First-principles data

With PET-MAD, anharmonic (SCPH), on a structure that the potential relaxed and DFT didn't, we obtain for PbBiO2F in P21/m (temperature: 300) a lowest static phonon frequency in the supercell at 300 K (SCPH, machine-learned potential) of -32 1/cm, a lowest cell-doubling ω_static (SCPH, 300 K, MLIP) of -32 1/cm and an anharmonicity measure σ^A at 300 K (SCPH, MLIP) of 0.36.
With r²SCAN+D4, we obtain for GeAsS in P-3m1 a formation enthalpy of -0.15 eV/atom.
Calculations on InI in Pm-3m with AFQMC on cohesion (against r²SCAN+rVV10) yield an AFQMC correction to E_coh of 0.04 eV/atom.
Calculations on Ba2H2O in P-3m1 with HSE06 yield a theoretical band gap of 3.39 eV.
With PBE, we obtain for lithium calcium silicate in I-42m (compare: mixture) a volume per atom (PBE) of 10.60 Å3/atom and a formation energy (DFT-PBE) of -2.679 eV/atom. Measurements on it find a volume of 10.33 Å³/atom (diffraction).
With r2SCAN, we obtain for Mo2BH in I4/mcm a mean atomic volume of 9.7 Å3/atom.
Calculations on β-zirconium nitride chloride with PBE yield a theoretical Eg^dir of 2.11 eV. Experimentally, ZrNCl (R-3m) has a smallest direct gap of 3.4 eV (at an unstated temperature, by optical absorption).
With HSE06, we obtain for NaY2CuS4 in Cmcm a theoretical band gap of 1.90 eV.
With r²SCAN+rVV10, we obtain for Rb3As7 in P-1 a formation enthalpy of -0.45 eV/atom.
Calculations on BaMnFeAs2 in I-4m2 with r2SCAN yield a max. atomic moment of 3.81 Bohr magnetons, a magnetic polarization J of 0.10 T, a spin polarization ratio at the Fermi energy (absolute value) of 96 % and a magnetic energy difference ΔE = E_other − EFM (lowest-energy other order) of -279 meV per magnetic atom.
With r²SCAN+rVV10, we obtain for LiMnAs in P4/nmm a mean atomic volume of 17.1 Å3/atom. In the lab, LiMnAs (P4/nmm) shows a volume of 18.72 Å³/atom (diffraction).
Calculations on NaFeCr2O8 in C2/m with r2SCAN yield a D_calc of 3.24 g/cm^3, an energy above the lowest-energy combination of other phases of -22 meV/atom and a cohesive energy of the solid of 4.80 eV/atom.